In experiments on ZnS (P63mc), the volume is 19.81 Å³/atom (4-layer polytype, diffraction). Within DFT-PBE, 4H-zinc monosulfide is found to have a volume per atom of 20.1 Å³ per atom.
Within EAM (force field), a (1 1 0)-oriented surface of cubic TiMg (#221) (9.4 Å slab) is found to have a γ_surf of 0.47 J m⁻².
Within DFT (LDA), Al substituting for Ge in GeSi3 (Amm2) (under +0.75% of biaxial strain in the (11-20) plane, 1 in 8) (remark: doubtful: it includes the strain energy of another functional's geometry) is found to have a substitution energy E_sub of 0.58 eV.
Within DFT (r2SCAN), the neutral Hf vacancy in orthorhombic HfZrTi2N4 (#47) (32 atoms per supercell) is found to have a mean outward NN displacement Δr around the defect of 0.035 Å and a maximum change in position of a host atom of 0.137 Å.